{"compound": "2H-WTe2", "space_group": "P6_3/mmc, hexagonal", "method": "GW (G0W0@PBE)", "theoretical E_gap [eV]": 1.15, "expt.": "WTe2 (1T'): band gap 0.06 eV (monolayer, film, epitaxial, approximate, spin-orbit gap, STS and ARPES)"}
{"compound": "InCu2AlO4", "space_group": "P-3m1, trigonal", "system": "-2.4% (0001) biaxial strain", "method": "GW (G0W0@PBE)", "theoretical E_gap [eV]": 1.68}
{"compound": "GaScSi2O7", "space_group": "C2, monoclinic", "system": "fixed ScInSi2O7 cell", "method": "GGA-PBEsol", "theoretical E_gap [eV]": 3.55}
{"compound": "GeSc2SeTe3", "space_group": "Imm2", "system": "+1.6% uniaxial strain along [010], other dimensions held", "method": "GGA-PBEsol", "theoretical E_gap [eV]": 0.16}
{"compound": "SnMn2BaO6", "space_group": "P4/mmm, tetragonal", "system": "under 3 GPa", "method": "DFT-LDA", "theoretical E_gap [eV]": 0.00}
{"compound": "WSSe", "space_group": "P3m1", "method": "GFN1-xTB (tight binding)", "theoretical E_gap [eV]": 1.16, "expt.": "WSSe (P3m1): optical gap 1.89 eV (film, 1 layer, 4 K, reflectance contrast and photoluminescence)"}
{"compound": "cubic perovskite TaKO3", "system": "uniaxial ε_[111] = -4.5%, ε_⊥ = 0", "method": "r2SCAN meta-GGA", "theoretical E_gap [eV]": 2.59, "expt.": "unstrained TaKO3 (perovskite, Pm-3m): band gap 3.5 eV (approximate)"}
{"compound": "InAlN2", "space_group": "P3m1", "system": "-0.8% biaxial strain in the (0001) plane", "method": "GLLB-SC", "theoretical E_gap [eV]": 2.00, "expt.": "Al0.5In0.5N (alloy, wurtzite, P63mc): optical gap 2.56 eV (film, sputtered on sapphire, degenerate n-type 10^20-10^21 cm-3, Burstein-Moss shifted)"}
{"compound": "PdNi3", "space_group": "Cmmm, orthorhombic", "system": "under 4 GPa", "method": "GGA-PBE", "theoretical E_gap [eV]": 0.00}
{"compound": "HfGeSi2O8", "space_group": "Imm2, orthorhombic", "system": "+2% (001) biaxial strain", "method": "GLLB-SC", "theoretical E_gap [eV]": 5.00}
{"compound": "TiZnCu2S4", "space_group": "I-4, tetragonal", "method": "HSE06 hybrid DFT", "theoretical E_gap [eV]": 1.77}
{"compound": "SiC", "space_group": "P-6m2, hexagonal", "system": "initial space group P-6m2", "method": "HSE06 hybrid DFT", "theoretical E_gap [eV]": 2.40, "expt.": "SiC (6H): band gap 3.0 eV (approximate value)"}
{"compound": "CuPt-ordered Ga0.5Al0.5As", "system": "under 2 GPa", "method": "GW (G0W0@PBEsol)", "theoretical E_gap [eV]": 1.85}
{"compound": "HgNaP", "space_group": "P6_3mc, hexagonal", "method": "BLYP", "theoretical E_gap [eV]": 0.00}
{"compound": "AuNaC2N2", "space_group": "R-3, rhombohedral", "system": "-1% (0001) biaxial strain", "method": "GGA-PBEsol", "theoretical E_gap [eV]": 1.10}
{"compound": "La3Pt2", "space_group": "R-3", "method": "LAK", "theoretical E_gap [eV]": 0.00}
{"compound": "ordered Ga0.75Al0.25P", "space_group": "Cm, monoclinic", "system": "+1% (010) biaxial strain", "method": "HSE06@PBE", "theoretical E_gap [eV]": 2.21}
{"compound": "BaSc2HfO6", "space_group": "P4/mmm", "method": "HSE06 hybrid DFT", "theoretical E_gap [eV]": 2.87}
{"compound": "ScGa5N6", "space_group": "R3, rhombohedral", "method": "GGA-PBEsol", "theoretical E_gap [eV]": 2.20}
{"compound": "SnInNi2", "space_group": "P4mm, tetragonal", "system": "under 4 GPa", "method": "DFT-LDA", "theoretical E_gap [eV]": 0.00}
{"compound": "WNb3Mo2C3", "space_group": "P3m1", "method": "r2SCAN meta-GGA", "theoretical E_gap [eV]": 0.00}
{"compound": "HfGe3O8", "space_group": "Cmmm, orthorhombic", "system": "-2.4% (001) biaxial strain", "method": "HSE06@PBE", "theoretical E_gap [eV]": 4.03}
{"compound": "KO3Br", "space_group": "R3m, rhombohedral", "system": "sheared by +4.5% between the [0001] and [11-20] axes", "method": "GW (G0W0@PBE)", "remark": "doubtful: the step to a band edge, which was taken from another method's bands, may not hold here", "theoretical E_gap [eV]": 6.08}
{"compound": "MoSeTe", "space_group": "P-6m2, hexagonal", "system": "+2.4% (0001) biaxial strain", "method": "GW (G0W0@LDA)", "remark": "doubtful", "theoretical E_gap [eV]": 0.51}
{"compound": "V2ZrHfS8", "space_group": "P2/m, monoclinic", "system": "ferromagnetic (001) planes stacked antiferromagnetically", "method": "r²SCAN+rVV10", "theoretical E_gap [eV]": 0.00}
{"compound": "Zr2LaNaO6", "space_group": "I-42m, tetragonal", "method": "HSE06@PBE", "theoretical E_gap [eV]": 5.73}
{"compound": "InI3", "system": "2D form", "method": "PW91", "theoretical E_gap [eV]": 1.86}
{"compound": "SnZn2Te3", "space_group": "P3m1, trigonal", "method": "HSE06@PBE", "theoretical E_gap [eV]": 1.08}
{"compound": "GeZnSSe", "space_group": "P-6m2, hexagonal", "system": "under 3 GPa", "method": "HSE06@PBE", "theoretical E_gap [eV]": 0.67}
{"compound": "BiBr3", "system": "2D form", "method": "HSE06 hybrid DFT", "theoretical E_gap [eV]": 3.78}
{"compound": "VLiNaO2", "space_group": "Cm, monoclinic", "system": "uniaxial ε_[010] = +1.5%, ε_⊥ = 0", "method": "GGA-PBE", "theoretical E_gap [eV]": 0.00}
{"compound": "matlockite PbFCl", "method": "revPBE", "theoretical E_gap [eV]": 3.54, "expt.": "optical gap 4.59 eV (single crystal, transmission edge)"}